First-principles data

ordered Sn0.5Ge0.5O2 (P2/c, monoclinic), (001) face, film thickness 10.1 Å | DFT-PBE | mean distance to the nearest neighbour: 1.909 Å | distance between the film's outermost nuclei: 9.564 Å | shortest distance between two atoms: 1.800 Å
TaSiAs (P4/nmm, tetragonal), (100) face, film thickness 8.8 Å | DFT (LDA) | density of states within about 0.2 eV of the Fermi level: 0.513 states/eV per atom
corundum-type dirhodium trioxide, (0001) face, film thickness 9.4 Å | revTPSS | theoretical band gap: 0.6 eV; vs lab value: bulk Rh2O3 (I, R-3c): band gap 1.4 eV
CoCrSi2 (P2_1, monoclinic), (100) face, film thickness 9.1 Å | DFT-PBE | surface energy: 2.4 J/m²
ordered TiGa0.25Al0.75 (Pmmm, orthorhombic), niobium atom occupying a titanium lattice site (Nb_Ti), sublattice concentration 1/16 | DFT-PBE | lattice constant a: 2.825 Å | lattice constant b: 5.639 Å | lattice constant c: 8.107 Å | mean distance from the doped site to its 12 nearest neighbours: 2.846 Å | change in volume per atom: 0.218 %
Ga2O3, (0001) film, about 9 Å thick, with Y for the outermost Ga | HSE06@PBE | theoretical band gap: 2.8 eV
TaMoN2 (P-3m1, trigonal), neutral tantalum vacancy (V_Ta), relative to the pure elements, supercell of 36 atoms | LAK (remark: doubtful: it includes the strain energy of another functional's geometry) | formation energy: 0.3 eV
rutile-type silicon(IV) oxide, aluminum atom occupying a silicon lattice site (Al_Si), sublattice concentration 1/8 | RPBE | theoretical widest gap near the Fermi level: 5.821 eV | theoretical gap between filled and empty levels: 0.000 eV; vs lab value: undoped SiO2 (P42/mnm): optical gap 8.75 eV (single crystal, 290 K, optical absorption threshold)
ordered Cd0.5Zn0.5Te (P-4m2, tetragonal), bismuth atom occupying a tellurium lattice site (Bi_Te), with 25% bismuth | revPBE+D3(BJ) (remark: doubtful) | net spin moment of the cell: 0.084 μB | largest spin moment on one atom: 0.034 μB
ordered Hf0.2Zr0.8Se2 (R-3m, rhombohedral), neutral selenium vacancy (V_Se) (site 5 of 5), supercell size: 45 atoms | GFN1-xTB (tight binding) | density of states within about 0.4 eV of the Fermi level: 1.034 states/eV per atom
rutile iridium(IV) oxide, neutral iridium vacancy (V_Ir), 24-atom cell, Ir-rich growth conditions | DFT-PBEsol | formation energy: 3.1 eV
WTeSe (Pm, monoclinic) | rev-vdW-DF2 | formation energy: -0.3 eV per atom
Cd3In2SiO8 (Cm) | rSCAN (remark: doubtful: it includes the strain energy of another functional's geometry) | formation energy: -1.8 eV per atom
zinc-blende gallium monophosphide (F-43m, cubic) | DFT-PBEsol | formation energy: -0.4 eV per atom; vs lab value: formation enthalpy -24.8 kcal/mol (sphalerite, 298 K, from cell with red phosphorus, emf)
palladium diantimonide (Pa-3, cubic), (001) face, film thickness 6.5 Å | rev-vdW-DF2 (remark: doubtful: it includes the strain energy of another functional's geometry) | surface energy: 0.9 J/m²
Ge2ScBiSeTe4 (Cm, monoclinic) | r2SCAN+rVV10 (remark: doubtful: the cell and its end members may not have kept one structure) | energy of mixing from Ge2Bi2SeTe4 and Ge2Sc2SeTe4 in the Cm structure: 12.21 meV/atom
Fe2Pt3Pd3 (P4mm, tetragonal) | SevenNet-0 (machine-learned potential) | bulk modulus: 188 GPa
titanium(IV) oxide-II (Pbcn, orthorhombic), palladium atom occupying a titanium lattice site (Pd_Ti), sublattice concentration 1/8 | DFT-r2SCAN | substitution energy: 8.9 eV
MoReS4 (P-1, triclinic), selenium atom occupying a sulfur lattice site (Se_S) (site 3 of 4), sublattice concentration 1/16 | SCAN (remark: doubtful: it includes the strain energy of another functional's geometry) | substitution energy: 0.3 eV
hexagonal lanthanum sesquioxide (P-3m1, trigonal), (001) face, film thickness 12.1 Å | DFT-PBE (remark: doubtful: it includes the strain energy of another functional's geometry) | surface energy: 0.6 J/m²
α-zirconium, (0001) face, film thickness 15.5 Å | DFT-PBEsol (remark: doubtful: it includes the strain energy of another functional's geometry) | surface energy: 1.7 J/m²; vs lab value: Zr (α (hcp), P63/mmc): mean surface energy 1.9 J/m²
HfTiZr2O8 (P-42m, tetragonal) | HSE03 | theoretical widest gap near the Fermi level: 4.718 eV | theoretical gap between filled and empty levels: 4.718 eV
Li4Mg3Hg (Im-3m) | DFT-PBEsol | density of states within about 0.4 eV of the Fermi level: 0.398 states/eV per atom
β-NaFeO2-type zinc germanium dinitride, (010) face, film thickness 9.7 Å | HSE06@PBE | electron affinity: 4.2 eV